Simulation summary

According to r2SCAN, Lu₂Ni₉AlH in #38 has a site magnetic moment (max.) of 0.45 Bohr magnetons, a magnetisation μ_0M of 0.13 T, an abs(P(E_F)) of 49 % and an energy gain of the FM state over the most stable alternative spin configuration of 14 meV per magnetic atom.
At the r2SCAN level, Li₄MgReO₆ in #5 shows a site magnetic moment (max.) of 0.42 Bohr magnetons, a magnetisation μ_0M of 0.00 T and an energy gain of the FM state over the most stable alternative spin configuration of -4 meV per magnetic atom.
According to r2SCAN, CsCrF₃ in #140 has a site magnetic moment (max.) of 3.05 Bohr magnetons, a magnetisation μ_0M of 0.00 T and an energy gain of the FM state over the most stable alternative spin configuration of -10 meV per magnetic atom.
According to r2SCAN, LaScIrO₆ in #12 has a site magnetic moment (max.) of 0.99 Bohr magnetons, a magnetisation μ_0M of 0.00 T and an energy gain of the FM state over the most stable alternative spin configuration of -73 meV per magnetic atom.
Experiment gives Fe4B (amorphous) a saturation magnetisation of 1.6 T (293 K, Metglas). According to r2SCAN, Fe₄B in #14 has a site magnetic moment (max.) of 2.89 Bohr magnetons, a magnetisation μ_0M of 2.24 T, an abs(P(E_F)) of 46 % and an energy gain of the FM state over the most stable alternative spin configuration of 79 meV per magnetic atom.
According to r2SCAN+U+rVV10, Sr₃Fe₃O₈ in #12 has a site magnetic moment (max.) of 3.83 Bohr magnetons, a magnetisation μ_0M of 0.27 T, an abs(P(E_F)) of 100 % and an energy gain of the FM state over the most stable alternative spin configuration of -138 meV per magnetic atom.
At the r2SCAN level, Ba₂UVO₆ in #225 shows a site magnetic moment (max.) of 1.46 Bohr magnetons and a magnetisation μ_0M of 0.00 T.
At the r2SCAN+U level, NaYNiRuO₆ in #4 shows a site magnetic moment (max.) of 1.60 Bohr magnetons and a magnetisation μ_0M of 0.00 T.
According to r2SCAN+rVV10, Fe₂SnI₈ in #12 has a site magnetic moment (max.) of 3.64 Bohr magnetons, a magnetisation μ_0M of 0.00 T and an energy gain of the FM state over the most stable alternative spin configuration of -42 meV per magnetic atom.
According to r2SCAN+U, FeCr₃O₆ in #148 has a site magnetic moment (max.) of 3.89 Bohr magnetons, a magnetisation μ_0M of 0.00 T and an energy gain of the FM state over the most stable alternative spin configuration of -91 meV per magnetic atom.
At the r2SCAN+rVV10 level, K₂Fe₃CuAs₄ in #21 shows a site magnetic moment (max.) of 2.92 Bohr magnetons, a magnetisation μ_0M of 0.00 T, an abs(P(E_F)) of 0.0 % and an energy gain of the FM state over the most stable alternative spin configuration of -281 meV per magnetic atom.
At the r2SCAN level, CoRh in #123 shows a site magnetic moment (max.) of 2.25 Bohr magnetons, a magnetisation μ_0M of 1.39 T, an abs(P(E_F)) of 54 % and an energy gain of the FM state over the most stable alternative spin configuration of 87 meV per magnetic atom.
At the r2SCAN+U level, iron dioxide in #14 shows a site magnetic moment (max.) of 3.33 Bohr magnetons, a magnetisation μ_0M of 0.00 T and an energy gain of the FM state over the most stable alternative spin configuration of -37 meV per magnetic atom.
According to PBE, AgIrF₇ in #74 has a site magnetic moment (max.) of 0.94 Bohr magnetons, a magnetisation μ_0M of 0.00 T, an abs(P(E_F)) of 0.0 % and an energy gain of the FM state over the most stable alternative spin configuration of -1 meV per magnetic atom.
According to r2SCAN, Ca₄La₃Au₃ in #186 has a site magnetic moment (max.) of 0.15 Bohr magnetons, a magnetisation μ_0M of 0.06 T, an abs(P(E_F)) of 23 % and an energy gain of the FM state over the most stable alternative spin configuration of 20.3 meV per magnetic atom.
At the r2SCAN level, CaLaMn₂Si₂ in #99 shows a site magnetic moment (max.) of 3.67 Bohr magnetons, a magnetisation μ_0M of 0.00 T, an abs(P(E_F)) of 0.0 % and an energy gain of the FM state over the most stable alternative spin configuration of -188 meV per magnetic atom.
At the r2SCAN+rVV10 level, Cs₂RhOCl₅ in #63 shows a site magnetic moment (max.) of 0.88 Bohr magnetons, a magnetisation μ_0M of 0.00 T and an energy gain of the FM state over the most stable alternative spin configuration of -2 meV per magnetic atom.
Measurements on BaMnO3 (P63cm) find an ordered moment of 1.31 μB (for Mn, at 1.7 K, by neutron diffraction, on a powder). According to r2SCAN, 4H-BaMnO3 in P63/mmc has a site magnetic moment (max.) of 2.42 Bohr magnetons, a magnetisation μ_0M of 0.00 T and an energy gain of the FM state over the most stable alternative spin configuration of -88 meV per magnetic atom.
According to r2SCAN, SrLaMgRuO₆ in #146 has a site magnetic moment (max.) of 1.54 Bohr magnetons, a magnetisation μ_0M of 0.00 T and an energy gain of the FM state over the most stable alternative spin configuration of -33 meV per magnetic atom.
In the lab, Fe(SO4)(OH) (Pnma) shows an ordered moment of 4.55 μB (for Fe, 4.2 K, neutron powder diffraction). According to r2SCAN+U+rVV10, tavorite-type iron(III) hydroxide sulfate in #15 has a site magnetic moment (max.) of 4.01 Bohr magnetons, a magnetisation μ_0M of 0.00 T and an energy gain of the FM state over the most stable alternative spin configuration of -74 meV per magnetic atom.
According to r2SCAN, Rb3Mo2Cl9 in R3m has a site magnetic moment (max.) of 1.70 Bohr magnetons, a magnetisation μ_0M of 0.00 T and an energy gain of the FM state over the most stable alternative spin configuration of -412.7 meV per magnetic atom.
According to r2SCAN, Hf₂Mn₃Si in #194 has a site magnetic moment (max.) of 2.68 Bohr magnetons, a magnetisation μ_0M of 0.19 T, an abs(P(E_F)) of 2 % and an energy gain of the FM state over the most stable alternative spin configuration of -58 meV per magnetic atom.
At the r2SCAN level, Cs₄CaCr₃I₁₂ in #204 shows a site magnetic moment (max.) of 3.75 Bohr magnetons, a magnetisation μ_0M of 0.17 T and an energy gain of the FM state over the most stable alternative spin configuration of 85 meV per magnetic atom.
At the r2SCAN+U+rVV10 level, TiMoBr₆ in #84 (remark: the magnetic order is undecided) shows a site magnetic moment (max.) of 2.26 Bohr magnetons and a magnetisation μ_0M of 0.00 T.
At the r2SCAN+U level, SrCdMn2O6 in Pmn21 shows a site magnetic moment (max.) of 2.54 Bohr magnetons, a magnetisation μ_0M of 0.00 T and an energy gain of the FM state over the most stable alternative spin configuration of -9 meV per magnetic atom.
According to r2SCAN, La₂NiCoO₆ in #148 has a site magnetic moment (max.) of 1.44 Bohr magnetons, a magnetisation μ_0M of 0.31 T and an energy gain of the FM state over the most stable alternative spin configuration of 44 meV per magnetic atom.
At the r2SCAN level, Ru(SeO3)2 in P-1 (remark: the magnetic order is undecided) shows a site magnetic moment (max.) of 1.10 Bohr magnetons, a magnetisation μ_0M of 0.00 T and an energy gain of the FM state over the most stable alternative spin configuration of -1.1 meV per magnetic atom.
According to r2SCAN, GdNiIn in #189 has a site magnetic moment (max.) of 7.15 Bohr magnetons, a magnetisation μ_0M of 1.42 T, an abs(P(E_F)) of 4 % and an energy gain of the FM state over the most stable alternative spin configuration of 17 meV per magnetic atom.
According to r2SCAN+U+rVV10, CoWI₅ in #67 has a site magnetic moment (max.) of 2.56 Bohr magnetons and a magnetisation μ_0M of 0.00 T.
At the r2SCAN+rVV10 level, Tl₂Cu₂PdO₄ in #139 shows a site magnetic moment (max.) of 0.46 Bohr magnetons, a magnetisation μ_0M of 0.00 T, an abs(P(E_F)) of 0.0 % and an energy gain of the FM state over the most stable alternative spin configuration of -53 meV per magnetic atom.
According to r2SCAN, La₅Cr₃Tc₃O₁₈ in #1 has a site magnetic moment (max.) of 2.31 Bohr magnetons.
At the r2SCAN level, Fe₃NiZnB₄ in #44 shows a site magnetic moment (max.) of 2.06 Bohr magnetons, a magnetisation μ_0M of 0.84 T, an abs(P(E_F)) of 28 % and an energy gain of the FM state over the most stable alternative spin configuration of 8.7 meV per magnetic atom.